Simulation summary

When PbS (Fm-3m) is measured, the volume is 26.06 Å³/atom (250 K, diffraction). According to DFT-LDA, galena (lead monosulfide) in Fm-3m has a V/N of 25.1 Å^3/atom.
According to ωB97X, GaAl2As2Sb in Imm2 (+1.2% biaxial strain in the (010) plane) has a calculated smallest valence-to-conduction band gap at the same k-point of 5.875 eV.
According to DFT (PBEsol), Zn2ScY in Fm-3m has a ΔEf of -0.35 eV atom⁻¹.
At the DFT (r2SCAN) level, In4BNP4 in Cm shows a ΔEf of -0.15 eV atom⁻¹.
According to DFT (r2SCAN), Ge4SSeTe2 in R3m (pressure: 3 GPa) (remark: without LO-TO splitting) has a highest-frequency Γ mode without LO–TO splitting of 241 1/cm.
According to DFT (PBEsol), L10 IrTa has a C13 of 220.4 GPa, a C33 of 501.4 GPa, a C44 of 150.8 GPa, a Drude plasma energy ħω_p averaged over directions of 7.668 eV, a Drude plasma frequency for light polarized in the basal plane of 7.694 eV and an ωp ∥ c of 7.617 eV.
According to HISS, BaSrSnS4 in Ama2 has a calculated band gap Eg of 4.23 eV.
According to evGW@r2SCAN, CdH4O2Br2 in C2/m (lattice parameters set to MgH4O2Br2 values) has a calculated band gap Eg of 6.72 eV.